band alignment in G0W0 (on r²SCAN's bands) run on DyAlO3 (space group Pnma), (100) surface (remark: about 0.4 eV less on a face of like energy; 4f levels left out) finished: ionisation energy by G0W0 = 8.69 eV, electron affinity by G0W0 = 0.13 eV, barrier for holes from rutile TiO2 by G0W0 = 0.51 eV, limiting barrier from rutile TiO2 by G0W0 = 0.51 eV
DFT (r2SCAN) run on barium squarate (space group I4/mcm) finished: formation energy = -1.27 eV/atom
the study of a defect (r²SCAN, along one configuration coordinate) run on α-TeO2 (space group P41212), Sb on Te's site finished: defect's Huang-Rhys factor = 13.8, room-temperature width of the acceptor's emission band = 0.622 eV
r²SCAN, against HSE06's band edges run on Sc2Se3 (space group Fddd), Sb on Se's site finished: defect's donor level, below the conduction-band bottom = 0.97 eV, defect's acceptor level, above the valence-band top = 0.73 eV, defect's deepest level, from the nearer band edge = 0.73 eV
r²SCAN with the RPA's correction run on BaPt3Au2 (space group P6/mmm), neutral Pt vacancy finished: energy of a vacancy of Pt with the RPA's correction = 1.40 eV
DFT (r2SCAN) run on copper selenite (space group P1̄) finished: largest atomic moment = 0.67 μB, magnetisation = 0.00 T, lead of parallel spins over the best other order = -17 meV per magnetic atom [experiment: CuSeO3 (Pnma): saturation moment per atom = 0.14 μB (powder, magnetometry); CuSeO3 (monoclinic, P21/c): ordered moment = 0.46 μB (for Cu, 1.5 K, neutron diffraction)]
DFT (r2SCAN) run on Al₂Nb₃C (space group P4₁32), (111) surface finished: surface energy = 2.49 J/m2
DFT (r2SCAN) run on Ga₁₅Cu₃₂NiSc₁₆ (space group Im3̄m), no spin finished: formation energy = -0.38 eV/atom
DFT (r2SCAN) run on Au₅Ag₂ (space group C2/c) finished: shear modulus = 28 GPa, Young's modulus = 79 GPa
hybrid DFT (HSE06) run on ZrBaTeO₆ (space group P312) finished: calculated band gap = 4.37 eV
r²SCANh run on Cu₁₆Si₈PoSe₁₆S₇ (space group Pm) finished: magnetic moment = 0.00 μB/atom
DFT (r2SCAN) run on CuNd₃Ge₂ (space group Pnma), (001) surface finished: surface energy = 1.00 J/m2
DFT (r2SCAN) run on CoLa₃Ge₃ (space group C2/m) finished: largest atomic moment = 1.59 μB, magnetisation = 0.00 T, size of the spin polarisation at Fermi level = 0.00 %, lead of parallel spins over the best other order = -21 meV per magnetic atom
DFT (r2SCAN) run on CoFeSi₂ (space group P2₁) finished: bulk modulus = 234 GPa
DFT (r2SCAN) run on MnRuAs4 (space group P2/m) finished: formation energy = -0.33 eV/atom
r²SCAN+rVV10 run on Sc₅Li₃Te₈ (space group R3̄m) finished: volume = 25.3 Å³/atom